DFT results

cubic Cs₂ZrI₆, (111) surface, 13.3 Å thick layer by HSE06@PBE -> ionization potential 6.16 eV
Bi3 Sb1 Te6, substitutional Mn impurity at the Bi site (Mn_Bi) (site 1 of 3) in a sheet, 1-in-6 replacement by r2SCAN -> net spin moment of the cell 4 μB, largest spin moment on one atom 4.101 μB
C1 N1 Ti2 in Cmmm, substitutional Sn impurity at the Ti site (Sn_Ti) (site 1 of 4), 6.25% Sn doping by r²SCAN+rVV10 -> density of states within about 0.4 eV of the Fermi level 0.289 states/eV per atom
L12 Ni₃Fe, (111) surface, 6.0 Å thick layer by vdW-DF-C09 (remark: doubtful) -> spin polarisation near the Fermi level -53.83 %
Ag2 As2 Ba1 in I4/mmm, (100) surface, 4.5 Å thick layer by PBE (remark: doubtful) -> work function 2.54 eV
ordered Ga₀.₅Al₀.₅N in Pmn2₁, (100) surface, 9.4 Å thick layer by PBEsol -> ionization potential 5.92 eV
Bi1 Sb3 Te6 in Cm, neutral missing Te atom (v_Te) (site 2 of 6), 30-atom supercell by PBE+D3(BJ) -> calculated gap between filled and empty levels 0.128 eV
WO2Cl2 in Pmc21 by HSE06@PBE -> calculated smallest direct gap 3.308 eV [experiment: WO2Cl2 (Cc): band gap 2.8 eV (UV-vis diffuse reflectance)]
As2 Fe2 Rb1 in I4/mmm, (101) surface, 7.2 Å thick layer by PBEsol -> work function 3.80 eV
Hf2 O16 Si4 Sn1 Zr1 in P4̄m2 by PBEsol -> hole mass (harmonic mean over directions) 2.286 m_e, shear modulus (Hill average) 102.7 GPa, Young's modulus (Hill average) 267.0 GPa, highest zone-centre vibration of the computed cell 1048 cm⁻¹, energy of mixing from HfSnSi2O8 and HfZrSi2O8 in the I-4m2 structure -0.047 meV/atom
Hf1 Si1 Ti1 in Cmcm, (001) surface, 6.4 Å thick layer by PBEsol -> mean distance to the nearest neighbour 2.640 Å, distance between the film's outermost nuclei 4.266 Å, shortest distance between two atoms 2.594 Å
RhGe, (001) film, about 10 Å thick by rSCAN -> density of states within about 0.2 eV of the Fermi level 0.534 states/eV per atom
Be3 Cd1 S2 Te2 in R3m by PBE -> formation energy -0.52 eV per atom
Mo1 Na1 O1 S1 in R3m, (112̄0) surface, 6.1 Å thick layer by PBEsol (remark: doubtful: the cells may differ in a second way, such as a distortion that only some of them made, so their differences needn't come from the stated change) -> surface energy 0.40 J/m²
Ge1 O8 Si1 Zr2 in I4̄, substitutional Ta impurity at the Zr site (Ta_Zr) (site 1 of 2), 1-in-8 replacement by PBE -> lattice constant a 4.846 Å, lattice constant c 10.59 Å, mean distance from the doped site to its 8 nearest neighbours 2.185 Å, change in volume per atom -0.486 %
ordered In₀.₅Al₀.₅N in P3m1, (112̄0) surface, 8.3 Å thick layer by PBEsol -> electron affinity 4.35 eV
Ca1 S3 Zr1 in Pnma, (010) surface, 7.4 Å thick layer by HSE06@PBE -> calculated smallest direct gap 2.372 eV
BN in F-43m, (110) surface, 7.6 Å film by LAK -> ionization potential 6.86 eV
Ce1 Te1 in Pm3̄m by HSE06 -> net magnetic moment 0.94 μB per atom
Al5 Mo1 in R3̄c, neutral missing Mo atom (v_Mo), supercell of 48 atoms, under aluminum-rich conditions by PET-OMAD-S (machine-learned potential) -> formation energy 1.62 eV
fluorite CdF₂, (111) surface, 12.7 Å thick layer by PW91 -> calculated band gap 3.06 eV [experiment: bulk CdF2 (Fm-3m): band gap 8.0 eV (approximate value)]
Hf1 Mo1 N2 in P6̄m2, (112̄0) surface, 8.9 Å thick layer by PBE -> density of states within about 0.2 eV of the Fermi level 0.608 states/eV per atom
InS in Pnnm, As substituting for S, 12.5% As by PBEsol (remark: doubtful: the moment doesn't fit the electron count, so bands are partly filled on this k-mesh) -> net spin moment of the cell 0.585 μB, largest spin moment on one atom 0.149 μB
As2 Ca1 Mg2 in P3̄m1, neutral missing As atom (v_As), 30-atom supercell by PBEsol (remark: doubtful) -> calculated widest gap near the Fermi level 1.158 eV